Benchmark for GdPt2In (P63/mmc)

Lattice constant c. In the lab it is 8.993 Å (X-ray diffraction). Calculations give 8.942 Å with DFT (PBEsol).

Lattice constant a. In the lab it is 4.551 Å (X-ray diffraction). Calculations give 4.545 Å with DFT (PBEsol).